KCaP (No. 129) was studied in PET-MAD-S 1.6 (machine-learned potential), where its lowest optical phonon at the zone centre (negative if imaginary) equals 81.44 cm⁻¹.
Within vdW-DF-cx, Cd4Zn2Al (No. 139) (in the Au4Zn2Al lattice) (remark: doubtful: it relaxed to a cell whose proportions differ from the given one's by over 8%) is found to have a density of states within about 0.2 eV of the Fermi level of 0.308 states/eV per atom.
Within r²SCAN, BeZn3Te4 (No. 215) (-3% biaxial strain parallel to (001)) is found to have a calculated band gap of 2.08 eV.
Within PET-OMAD-S (machine-learned potential), In2Ga2AlSb5 (No. 160) is found to have a lowest optical phonon at the zone centre (negative if imaginary) of 26.97 cm⁻¹.
Ga2AlP2As (P3m1) (+3.6% biaxial strain in the (0001) plane) was studied in r²SCAN, where its calculated smallest direct gap equals 1.211 eV.
orthorhombic copper germanate (uniaxial strain ∥ [010]: -1.5%) was studied in rVV10 (remark: not the ground state), where its volume equals 12.3 Å³/atom. In the lab, unstrained CuGeO3 (Pmma) shows a volume of 11.98 Å³/atom (diffraction).
Within rVV10, HfZrS2Se2 (No. 8) (+3% [010] uniaxial strain, lateral dimensions fixed) is found to have an energy relative to the unstrained cell of 7.897 meV/atom and a uniaxial stress, positive in tension of 3.360 GPa.
Within HSE06, Ga2Al2N3As (No. 35) (in the Ga2Al2N3P lattice) is found to have a calculated band gap of 0.31 eV.
Within LDA, RbLi2BiBr3Cl3 (No. 1) (+0.5% biaxial strain parallel to (100)) is found to have an energy relative to the unstrained cell of 0.146 meV/atom and a mean in-plane stress, positive in tension of 0.153 GPa.
rock-salt LuSe (Fm-3m) was studied in WC, where its calculated band gap equals 0.00 eV.
In7SnPb (No. 149) was studied in HSE12s+SOC, where its volume equals 27.3 Å³/atom.
HfTi2SiO8 (No. 35) (P = 6 GPa) was studied in r2SCAN+D3(BJ)-ATM, where its volume equals 10.0 Å³/atom.
Within PBEsol, ordered Cd0.25Zn0.75O (No. 115) (remark: without LO-TO splitting) is found to have a highest zone-center phonon of 521 cm-1.
Within GW (G0W0 from r2SCAN), Ba4SrAu2S8 (No. 139) is found to have a calculated band gap of 1.26 eV.
Within PBEsol, GaAl2As3 (P63mc) is found to have a lowest optical phonon at the zone centre (negative if imaginary) of 37.80 cm⁻¹, a mean lattice thermal conductivity at 300 K of 33.81 W/(m K), a lattice thermal conductivity across the c axis at 300 K of 37.62 W/(m K), a lattice thermal conductivity along the c axis at 300 K of 26.19 W/(m K) and a mean lattice thermal conductivity at 300 K with a single isotope of each element of 34.13 W/(m K).
Within PBE0, Al4Se3S3 (P1) is found to have a shear modulus (Hill average) of 22.36 GPa, a Young's modulus (Hill average) of 54.46 GPa, a highest zone-centre vibration of the computed cell of 450.3 cm⁻¹, an energy of mixing from Al2Se3 and Al2S3 in the Cc structure of 5.467 meV/atom, a Poisson's ratio (Hill average) of 0.218 and a longitudinal speed of sound in a polycrystal of 4.486 km/s.
Within r²SCAN, RbK3I4Br2Cl2 (No. 1) is found to have a mean electronic relative permittivity of 3.192 and a long-wavelength refractive index (mean over directions) of 1.787.
Within SevenNet-l3i5 (machine-learned potential), ZnFeP2O7 (No. 1) is found to have a volume of 11.8 Å³/atom.
Within vdW-DF-C09, 2H-tin disulfide (No. 164) (+4.5% shear, axes [11-20] and [1-100]) is found to have an energy relative to the unstrained cell of 6.523 meV/atom and a shear stress of 2.087 GPa.
ScRhNiCu (F-43m) was studied in PBEsol (remark: doubtful: the average over energy may be far from the value at the Fermi level itself, and can even change the other way), where its density of states within about 0.2 eV of the Fermi level equals 0.642 states/eV per atom.
Within HSE06, Ag2O3 (silver(III) oxide) (No. 43) is found to have a calculated band gap of 1.95 eV.
Within HSE06, Mg4MnSe2Te3 (No. 44) (remark: not the ground state) is found to have a largest spin moment on one atom of 4.657 μB.
PdO2 (palladium dioxide) (No. 186) (+0.5% biaxial strain parallel to (0001)) was studied in rev-vdW-DF2, where its lowest optical phonon at the zone centre (negative if imaginary) equals 35.43 cm⁻¹, its mean lattice thermal conductivity at 300 K equals 174.3 W/(m K), its lattice thermal conductivity across the c axis at 300 K equals 259.7 W/(m K), its lattice thermal conductivity along the c axis at 300 K equals 3.443 W/(m K) and its mean lattice thermal conductivity at 300 K with a single isotope of each element equals 209.7 W/(m K).
Ti2CSi (No. 44) was studied in PET-MAD-S 1.6 (machine-learned potential), where its bulk modulus equals 181 GPa.
BePbSb2 (No. 122) was studied in AM05, where its density of states within about 0.2 eV of the Fermi level equals 0.144 states/eV per atom.
Within HSEsol, Ti2Rh2BiAs (No. 115) is found to have a bulk modulus of 171 GPa.
Within LDA, Y2S2Te (No. 71) is found to have a highest zone-centre vibration of the computed cell of 327.4 cm⁻¹.
Within PBEsol, MoAs (molybdenum monoarsenide) (No. 187) (remark: without LO-TO splitting) is found to have a highest zone-center phonon of 298 cm-1.
Within PET-OMat-S (machine-learned potential), KGeBi (No. 160) is found to have a volume of 35.6 Å³/atom.
KLiMg3O4 (No. 8) was studied in HISS, where its bulk modulus equals 85 GPa.
CdZn2In2O6 (R3m) (at 5 GPa) was studied in r²SCAN, where its lowest optical phonon at the zone centre (negative if imaginary) equals 37.42 cm⁻¹.
Within PET-OMat-S (machine-learned potential), Ga3P2As (No. 115) is found to have a mean lattice thermal conductivity at 300 K of 28.69 W/(m K), a lattice thermal conductivity across the c axis at 300 K of 31.94 W/(m K), a lattice thermal conductivity along the c axis at 300 K of 22.20 W/(m K) and a mean lattice thermal conductivity at 300 K with a single isotope of each element of 29.42 W/(m K).